LaFe4P12 (space group Im-3, no. 204), point defect As_{P}, on 1 of 24 sublattice sites by r2SCAN meta-GGA (remark: doubtful: it includes the strain energy of another functional's geometry) → energy of substitution 0.5 eV
SrCu4As2 (space group R-3m, no. 166) by PET-OMat-S (machine-learned potential) → atomic volume 17 Å³/atom [experimental value: volume 17.08 Å³/atom (diffraction)]
(110) tetragonal CrB surface (space group I4_1/amd, no. 141), 4.1 Å thick film by revPBE (remark: doubtful) → D(E) averaged from about 0.2 eV below to about 0.2 eV above EF 0.708 states/eV per atom
CrNbSe4 (space group P2/m, no. 10) by rev-vdW-DF2 → atomic volume 21 Å³/atom
LaB2C2 (space group P4/mbm, no. 127) by DFT (PBEsol) → D(E) averaged from about 0.4 eV below to about 0.4 eV above EF 0.195 states/eV per atom
W (space group Im-3m), (111) surface, 10.1 Å film by r²SCAN+SOC → work function φ 4.3 eV [experimental value: work function 4.6 eV ((111) face, clean substrate before CO adsorption)]
MgSnO2 (space group Pm), neutral Mg-on-Sn antisite (site 1 of 3), 24-atom cell by rev-vdW-DF2 → calculated widest gap in the density of states around EF 1.476 eV, calculated HOMO-LUMO gap 1.476 eV
InI (space group Cmcm, no. 63) by DFT (PBEsol) → calculated E_gap 0.9 eV
A15 V3Ga, point defect Al_{Ga}, on 1 of 8 sublattice sites by DFT (PBE) (remark: doubtful) → D(E) averaged from about 0.4 eV below to about 0.4 eV above EF 1.461 states/eV per atom, degree of spin polarisation around EF -6.07 %, total spin moment ms of the cell 5.723 μ_B
GeSb2SeTe3 (space group R3m, no. 160) by vdW-DF-cx → softest optical mode frequency at q = 0 (negative if unstable) 39.99 cm⁻¹
NiPdSi2 (space group P2_1, no. 4) by r2SCAN meta-GGA → shortest interatomic contact 2.381 Å
B2 LiMg by RPBE → D(E) averaged from about 0.4 eV below to about 0.4 eV above EF 0.426 states/eV per atom
(100) tetragonal HfO2 surface, 8.9 Å thick film by PBE0@PBE → electron affinity 1.0 eV [experimental value: HfO2 (phase not stated): electron affinity 2.7 eV]
Ga4Se3S (space group P3m1, no. 156), with -2.4% equibiaxial strain applied parallel to (0001) by PBE+D3(BJ) → unit cell dimension a 3.639 Å, c lattice constant 16.03 Å
CsZrBr3 (space group P63/mmc) by WC (remark: doubtful: it includes the strain energy of another functional's geometry) → formation enthalpy -1.7 eV atom⁻¹
(11-20) Mg2PBr surface (space group R3m, no. 160), 16.9 Å thick film by PBE0@PBE → calculated E_gap 2.3 eV